[r²SCAN] Sb2TaReO8 [I-4, no. 82]: magnetization M = 0.01 μB per atom
[revTPSS] InCo3BiS2 [R-3m, no. 166]: magnetization M = 0.14 μB per atom
[PBE+U] Ag8CrO6 [P6_3cm, no. 185]: magnetization M = 0.10 μB per atom
[GGA-PBE] Fe6PtNi [P4/mmm], -1.5% uniaxial strain along [100]: magnetization M = 2.16 μB per atom
[LDA] SbVS4 [P-6m2]: magnetization M = 0.09 μB per atom
[r²SCAN] Ca2VNbO6 [P2_1/m, no. 11]: magnetization M = 0.00 μB per atom
[r2SCAN+rVV10] MnFe6Co [P4/mmm, no. 123], P4/mmm order with 100% unlike pairs: magnetization M = 2.65 μB per atom
[r²SCAN] B2 FeCo: magnetization M = 2.41 μB per atom [experiment: saturation moment per atom 2.5 μB (ordered CsCl type, 298 K, atomically ordered, approximate value)]
[r²SCAN] VHfZrNbO8 [I-4, no. 82], at 3 GPa: magnetization M = 0.17 μB per atom
[GGA-PBE] CaMnTe2 [C2/m], -2.25% uniaxial strain along [010]: magnetization M = 0.00 μB per atom
[r2SCAN+rVV10] VRuSi [P31m, no. 157], on the lattice of WRuSi: magnetization M = 0.26 μB per atom
[GGA-PBE] Fe3P2O10 [C2/m, no. 12], -1% uniaxial strain along [100]: magnetization M = 0.78 μB per atom
[GGA-PBEsol] monostrontium ruthenate [P4/mmm, no. 123]: magnetization M = 0.00 μB per atom [experiment: SrRuO3 (perovskite): saturation moment per atom 0.32 μB (approximate, ground state)]
[GGA-PBEsol] manganous pyrophosphate [P2_1/c, no. 14], +1.6% biaxial strain in the (001) plane (remark: not the ground state): magnetization M = 0.91 μB per atom
[GGA-PBE] SbFeNi2O6 [R3, no. 146], -2% biaxial strain in the (0001) plane (remark: doubtful): magnetization M = 0.50 μB per atom
[GGA-PBEsol] Fe3Co [Cmmm, no. 65]: magnetization M = 2.22 μB per atom [experiment: Fe0.75Co0.25 (alloy, Im-3m): saturation moment per atom 2.45 μB (magnetization)]
[GGA-PBE] Ti7Cu3Al4 [P4mm, no. 99]: magnetization M = 0.02 μB per atom
[LDA] MnFe3 [P4/mmm, no. 123], +2% biaxial strain in the (110) plane, other dimensions held: magnetization M = 1.85 μB per atom
[r2SCAN+rVV10] Co2Si [Pnma], spins ferromagnetic: magnetization M = 0.52 μB per atom
[GGA-PBE] Cs2MnFeS4 [Imm2, no. 44], -3% biaxial strain in the (001) plane (remark: not the ground state): magnetization M = 0.54 μB per atom
[GGA-PBE] CoPtPdZn [Pmm2, no. 25], -1% biaxial strain in the (100) plane: magnetization M = 0.58 μB per atom
[PBE0] rhombohedral BFO [R3c, no. 161]: magnetization M = 0.00 μB per atom [experiment: BiFeO3 (perovskite): saturation moment per atom 0.01 μB (in a saturating field, 5 K, weak ferromagnetism of canted antiferromagnet, epitaxial film, SQUID magnetometry)]
[HSE] NaMnH3 [Pm-3m, no. 221], +1.5% biaxial strain in the (111) plane, other dimensions held (remark: not the ground state): magnetization M = 0.00 μB per atom
[GGA-PBEsol] CoMo3 [Immm, no. 71] (remark: not the ground state): magnetization M = 0.29 μB per atom
[GGA-PBE] rock salt nickel monoxide, -3% biaxial strain in the (110) plane: magnetization M = 0.84 μB per atom
[GGA-PBE] CaCo4O8 [R-3m, no. 166], -1% uniaxial strain along [0001]: magnetization M = 0.15 μB per atom
[HSE] vanadium(IV) selenide, nanosheet, +1.6% biaxial strain in its plane (remark: not the ground state): magnetization M = 0.36 μB per atom
[GGA-PBE] CrTi2N3 [P-3m1, no. 164]: magnetization M = 0.37 μB per atom
[GGA-PBEsol] CoAg2Cu [Ama2, no. 40]: magnetization M = 0.35 μB per atom
[LDA] TaAlCo6 [P-6m2, no. 187]: magnetization M = 0.66 μB per atom
[r²SCAN] AgMnSi [F-43m]: magnetization M = 1.38 μB per atom
[GGA-PBE] Hf9Mn4Fe [P63/mmc]: magnetization M = 0.01 μB per atom